{"compound": "stannite-type ZnCu₂SiTe₄", "system": "(100) plane strained biaxially by -1.2%", "method": "r²SCAN", "remark": "without LO-TO splitting", "top zone-centre optical mode [cm⁻¹]": 350}
{"compound": "Ag₂BeI₃Br", "space_group": "Cm", "method": "rSCAN", "theoretical E_g [eV]": 2.9}
{"compound": "CuSr₂O₂Cl", "space_group": "R3̄m", "method": "GGA-PBEsol", "static refractive index n(0) averaged over directions": 1.937, "optical birefringence (extraordinary minus ordinary)": -0.091}
{"compound": "ZrAl₂O₅", "space_group": "Cmcm", "method": "GGA-PBEsol", "remark": "without LO-TO splitting", "top zone-centre optical mode [cm⁻¹]": 837}
{"compound": "Pb₇Se₅Te₂", "space_group": "R3̄m", "method": "PET-MAD-S 1.6 (machine-learned potential)", "volume per atom [Å³ per atom]": 31}
{"compound": "YPtP", "space_group": "P-6m2", "method": "r²SCAN", "resistivity–mean free path product in the basal plane [10⁻¹⁶ Ω m²]": 18.92, "out-of-plane (c-axis) ρλ product [10⁻¹⁶ Ω m²]": 16.25}
{"compound": "delta-SnAu", "system": "-1% [0001] uniaxial strain", "method": "r²SCAN", "volume per atom [Å³ per atom]": 23, "observed": "unstrained SnAu (P63/mmc): volume = 22.35 Å³/atom (diffraction)"}
{"compound": "ordered PtCd₀.₅Zn₀.₅", "space_group": "Pmmm", "method": "SCAN", "volume per atom [Å³ per atom]": 15, "observed": "PtCd0.5Zn0.5 (P4/mmm): volume = 15.22 Å³/atom (diffraction)"}
{"compound": "A15 wolfram", "system": "(001) plane strained biaxially by +0.75%", "method": "PET-OMat-S (machine-learned potential)", "remark": "without LO-TO splitting", "top zone-centre optical mode [cm⁻¹]": 233}
{"compound": "RuSrBa₂O₆", "space_group": "R3̄", "method": "r²SCAN", "remark": "not the ground state", "ΔH_f [eV atom⁻¹]": -2.3}
{"compound": "InY₂Mg", "space_group": "Fm3̄m", "system": "in the unit cell of MgSc₂In", "method": "HSE", "density of states N(E) averaged over approximately E_F ± 0.2 eV [states/eV per atom]": 0.418, "average band velocity magnitude at E_F [10⁵ m/s]": 4.124}
{"compound": "cubic zinc telluride", "system": "(001) plane strained biaxially by -0.5%", "method": "GGA-PBEsol", "volume per atom [Å³ per atom]": 28, "observed": "unstrained ZnTe (F-43m): volume = 28.22 Å³/atom (diffraction)"}
{"compound": "Al₄In₂AsP₃Sb₂", "space_group": "C2", "method": "PET-MAD-S 1.6 (machine-learned potential)", "Voigt–Reuss–Hill shear modulus [GPa]": 31.44, "modulus of elasticity (Hill average) [GPa]": 80.80, "highest Γ-point phonon frequency of the simulation cell [cm⁻¹]": 394.8, "ΔH_mix relative to InAl₂P₂Sb (Imm2) and InAl₂As₂Sb (Imm2) [meV/atom]": 0.285, "polycrystalline Poisson's ratio ν (Hill average)": 0.285, "H_V (empirical estimate) [GPa]": 4.747}
{"compound": "Ag₂Sc₂Ba₂S₄TeSe", "space_group": "Amm2", "method": "r2SCAN+D3(BJ)", "CBM effective mass [m_e]": 0.99}
{"compound": "GaInPSb", "space_group": "P3m1", "method": "HSE", "theoretical E_g [eV]": 0.6}
{"compound": "AlGa₂B₂N₅", "space_group": "R3m", "method": "GGA-PBEsol", "reciprocal of the direction-averaged inverse hole effective mass [m_e]": 0.716, "Voigt–Reuss–Hill shear modulus [GPa]": 105.3, "modulus of elasticity (Hill average) [GPa]": 274.6, "elastic modulus C11 [GPa]": 346.6, "elastic modulus C12 [GPa]": 203.8}